{"compound": "tantalum tungsten rhenium selenide (TaW2ReSe8)", "space_group": "Pmm2", "system": "uniaxially strained by +0.8% along [001]", "method": "GGA-PBE", "density of states within about 0.4 eV of the Fermi level [states/eV per atom]": 0.365}
{"compound": "HfTi3O8", "space_group": "P-4m2", "method": "mBJ", "calculated band gap [eV]": 3.41}
{"compound": "barium calcium tin oxide (BaCaSn2O6)", "space_group": "P4/mmm", "method": "rigid-ion Morse (force field)", "volume [Å³/atom]": 13.5}
{"compound": "Cs6OI4", "space_group": "R-3c", "method": "MACE-MPA-0 (machine-learned potential)", "elastic constant C44 [GPa]": 4.34, "Poisson's ratio (Hill average)": 0.272, "longitudinal speed of sound in a polycrystal [km/s]": 2.047, "transverse speed of sound in a polycrystal [km/s]": 1.147, "elastic Debye temperature [K]": 102.1}
{"compound": "scandium vanadium nitride (Sc2VN3)", "space_group": "P-3m1", "system": "uniaxially strained by +2.4% along [11-20]", "method": "GGA-PBE", "calculated band gap [eV]": 0.00}
{"compound": "zinc-blende AlP", "space_group": "F-43m", "system": "+1% biaxial strain in the (001) plane", "method": "PET-OMat-S (machine-learned potential)", "volume [Å³/atom]": 21.1}
{"compound": "α-tin monoxide", "system": "P4/nmm before relaxation", "method": "r2SCAN+rVV10", "density [g/cm³]": 6.515, "mean distance to the nearest neighbour [Å]": 2.221, "lattice constant a [Å]": 3.800, "lattice constant c [Å]": 4.755, "shortest distance from Sn to another atom [Å]": 2.221, "observed": "density 6.446 g/cm³ (tetragonal, 273 K), a = 3.796 Å (litharge type (B10))"}
{"compound": "cadmium mercury selenide (CdHgSe2)", "space_group": "P-4m2", "method": "DFT-LDA", "energy of formation [eV/atom]": -0.36}
{"compound": "lithium bismuth chromium oxide (LiBiCr2O6)", "space_group": "Cmm2", "method": "PBE+U", "volume [Å³/atom]": 12.7}
{"compound": "B1 yttrium monoselenide", "method": "optB88-vdW", "density of states within about 0.2 eV of the Fermi level [states/eV per atom]": 0.514, "mean Fermi velocity [10⁵ m/s]": 8.264}
{"compound": "yttrium gallium phosphide (YGaP2)", "space_group": "P-4m2", "system": "keeping the InGaP2 lattice", "method": "GGA-PBE", "calculated band gap [eV]": 0.41}
{"compound": "B2 TiRh", "space_group": "Pm-3m", "method": "GGA-PBEsol", "density of states within about 0.2 eV of the Fermi level [states/eV per atom]": 1.401, "mean Fermi velocity [10⁵ m/s]": 3.509}
{"compound": "intermetallic HfPt", "space_group": "Pm-3m", "system": "keeping the HfRu lattice", "method": "GGA-PBEsol", "calculated band gap [eV]": 0.00}
{"compound": "strontium bismuth oxide (SrBi2O4)", "system": "2D sheet, +1.5% equibiaxial in-plane strain", "method": "PBE+D3", "hole mass (harmonic mean over directions) [m_e]": 2.945}
{"compound": "β-Sn3N4", "space_group": "P63/m", "method": "DFT-LDA", "volume [Å³/atom]": 16.4}
{"compound": "ruthenium silver oxide (RuAgO3)", "space_group": "Fd-3m", "system": "uniaxially strained by +1.5% along [111]", "method": "DFT-LDA", "lattice constant a [Å]": 9.909, "density [g/cm³]": 7.018, "mean distance to the nearest neighbour [Å]": 2.012, "longest distance from Ru to its first shell of neighbours [Å]": 1.916, "mean transverse strain [%]": -0.423}
{"compound": "magnesium diselenite", "space_group": "C2/c", "method": "GGA-PBEsol", "volume [Å³/atom]": 13.2}
{"compound": "rock-salt lanthanum monosulfide", "space_group": "Fm-3m", "system": "under an applied pressure of 0.5 GPa", "method": "GGA-PBEsol", "lattice constant a [Å]": 5.793, "density [g/cm³]": 5.841, "mean distance to the nearest neighbour [Å]": 2.897, "shortest distance from La to its first shell of neighbours [Å]": 2.897, "longest distance from La to its first shell of neighbours [Å]": 2.897, "change in volume [%]": -0.549, "observed": "LaS (Fm-3m) at ambient pressure: density 5.75 g/cm³ (293 K); LaS (rock-salt, Fm-3m) at ambient pressure: a = 5.84 Å"}
{"compound": "fluorite-type silica", "space_group": "Fm-3m", "method": "HSE06@PBE", "calculated band gap [eV]": 3.68, "observed": "SiO2 (phase not stated): band gap 8.8 eV (approximate value)"}
{"compound": "MnBiSbTe4", "system": "sheet", "method": "HSE", "ionization energy [eV]": 5.15}
{"compound": "indium fluoride", "space_group": "Pm-3m", "system": "under biaxial strain of -3.6% in the (001) plane", "method": "HSE06@PBE", "calculated smallest direct gap [eV]": 7.132, "observed": "unstrained InF3 (R-3c): band gap 8.2 eV"}
{"compound": "Ag6AsPS6", "space_group": "R3", "method": "r²SCAN", "volume [Å³/atom]": 21.4}
{"compound": "rutile GeO2", "space_group": "P42/mnm", "system": "at 5 GPa", "method": "GGA-PBEsol", "calculated band gap [eV]": 1.81, "observed": "GeO2 (rutile, P42/mnm) at ambient pressure: band gap 4.6 eV (single crystal, spectroscopic ellipsometry)"}
{"compound": "K2ClBr", "space_group": "Cm", "method": "SevenNet-0+D3(BJ) (machine-learned potential)", "energy relative to the C2/m order [meV/atom]": -0.923}